First-principles data

- SnPb₃SeTe₃ (space group #123), uniaxial strain ε = -1% along [110]: PBEsol energy relative to the unstrained structure 1.460 meV/atom, stress along the uniaxial loading direction (positive for tension) -1.416 GPa
- BaSnO3 (space group Imma), started as Pnma: PBE0@PBE calculated energy band gap 3.31 eV; vs experimental value: BaSnO3 (cubic perovskite, Pm-3m): band gap 2.99 eV (single crystal, 297 K, indirect, optical transmission)
- In4Ga2Se5S, sheet, -0.75% biaxial strain in its plane: PBEsol average nearest-neighbor distance 2.503 Å, separation of the outermost nuclei along the surface normal 5.362 Å, shortest In–X distance (X in the first shell) 2.524 Å, maximum distance from In to its first-shell neighbors 2.759 Å
- Ti₂NbHfSi₄ (space group #47): PET-OMAD-S (machine-learned potential) atomic volume 15.3 Å³/atom
- ZrWC2 (space group P-6m2): optB88-vdW mean density of states in a window of roughly ±0.2 eV centred on EF 0.626 states/eV per atom, mean Fermi velocity ⟨vF⟩ 3.091 10⁵ m/s
- InYBa₂Se₅ (space group #36), under biaxial strain of +1.5% in the (001) plane: r2SCAN atomic volume 30.9 Å³/atom; vs experimental value: unstrained InYBa2Se5 (Cmc21): volume 29.37 Å³/atom (153 K, diffraction)
- rock-salt SnSe (space group Fm-3m), -1.5% uniaxial strain along [001]: r2SCAN energy relative to the unstrained structure 2.721 meV/atom, stress along the uniaxial loading direction (positive for tension) -2.197 GPa
- FePt (iron platinum) (space group #166), NSP calculation: r2SCAN (remark: doubtful: it includes the strain energy of another functional's geometry) total energy with respect to the ferromagnetically initialised solution 1395 meV per Fe atom
- SnGe (space group C2/m): PET-OMat-S (machine-learned potential) B0 48 GPa
- ZnCd₂SeTe₂ (space group #156), under biaxial strain of +1.5% in the (0001) plane: PBEsol length of lattice vector a 4.459 Å, unit-cell parameter c 10.67 Å, crystal density 5.641 g cm⁻³, average nearest-neighbor distance 2.650 Å, shortest Zn–X distance (X in the first shell) 2.628 Å, maximum distance from Zn to its first-shell neighbors 2.690 Å
- HfNb7C2N6 (space group Pmm2), at 5 GPa: PET-MAD-S 1.6 (machine-learned potential) atomic volume 10.8 Å³/atom
- TiRuNi2Si8 (space group P2/m), at 2 GPa: revTPSS mean density of states in a window of roughly ±0.4 eV centred on EF 0.307 states/eV per atom
- Cu₂Ni₂Rh (space group #139): vdW-DF-C09 net spin moment 0.27 μB per atom
- Ba2InSbSe5 (space group Cmc21), +1.5% uniaxial strain along [001]: SevenNet-0+D3(BJ) (machine-learned potential) energy relative to the unstrained structure 0.551 meV/atom, stress along the uniaxial loading direction (positive for tension) 0.389 GPa
- MoTi3Si2Ge2 (space group Pmm2): PBE atomic volume 15.7 Å³/atom
- VNbTa₂O₁₀ (space group #6), under biaxial strain of +1% in the (100) plane: PBE calculated direct gap Eg,dir 1.426 eV
- ZnO (zinc oxide), under biaxial strain of -2.4% in the (0001) plane: SevenNet-l3i5+D3(BJ) (machine-learned potential) energy relative to the unstrained structure 9.154 meV/atom, ⟨σ∥⟩ (tension positive) -5.103 GPa
- 3R-molybdenum diselenide, under biaxial strain of -3% in the (0001) plane: HSE06@PBE calculated direct gap Eg,dir 2.101 eV; vs experimental value: unstrained MoSe2 (2H, P63/mmc): smallest direct gap 1.6 eV
- wurtzite GaSb (space group P63mc): PBE (remark: doubtful) arithmetic mean of the Voigt and Reuss shear moduli 28.39 GPa, VRH Young's modulus 70.64 GPa, elastic modulus C11 87.53 GPa, elastic modulus C12 30.51 GPa, elastic modulus C13 18.81 GPa, elastic modulus C33 102.9 GPa; vs experimental value: GaSb (phase not stated): shear modulus 34.2 GPa (isotropic average); GaSb (zincblende, F-43m): Young's modulus 88 GPa (isotropic polycrystal average)
- Ni₂MnSi (space group #123): LDA spin polarization P close to the Fermi level -30.32 %, highest spin moment of any atom 3.335 Bohr magnetons
- Be₃Na₂S₄ (space group #187), under biaxial strain of -1.2% in the (0001) plane: PBEsol lattice strain Δd/d0 of the (0001) planes 0.603 %
- PbGe₂SnTe₅ (space group #156), under biaxial strain of +2% in the (0001) plane: LDA (VWN) calculated energy band gap 0.00 eV
- Ti₂CaBaO₆ (space group #25): PBE length of lattice vector a 3.868 Å, unit-cell parameter b 7.760 Å, crystal density 4.660 g cm⁻³, average nearest-neighbor distance 2.018 Å
- CuLi₂Cl₃ (space group #164): PBEsol (remark: without LO-TO splitting) maximum zone-center phonon frequency (no LO-TO splitting) 392 cm^-1